Simulation summary

As measured, unstrained LiOH (P4/nmm) has a volume of 9.08 Å³/atom (diffraction). Calculations on LiOH (space group P4/nmm) (ε_[100] = +1.5%, uniaxial) with PBE+D3(BJ) yield a volume of 8.4 Å³/atom.
Calculations on Ti₃Mo₅N₈ (space group Pmm2) (ε_[001] = -1.5%, uniaxial) with DFT (r2SCAN) yield a theoretical electronic band gap of 0.00 eV.